formula; symmetry; system; theory; volume [Å³ per atom]; experiment
β′-ZnAg; Pm-3m; -; WC; 15.2; volume 15.72 Å³/atom (diffraction)
GaAlO3; Pm-3m; -; r²SCAN; 9.5; -
GeSi₅; P3m1; -; PBE+rVV10L; 20.8; -
ordered Si₂.₅Ge₀.₅N₄; Cc; -2.4% strain applied along the [100] axis; PET-MAD-S 1.6 (machine-learned potential); 10.6; -
Hf5Pt3Si8; Pm; -; PET-OMAD-S (machine-learned potential); 15.9; -
TeSe; Cmcm; -; GGA-PBEsol; 26.2; -
CsCl-type ruthenium aluminide; -; -; r²SCAN; 13.3; volume 13.39 Å³/atom (diffraction)
Rb₂CuSbCl₆; P-3m1; P = 6 GPa; GGA-PBEsol; 22.5; -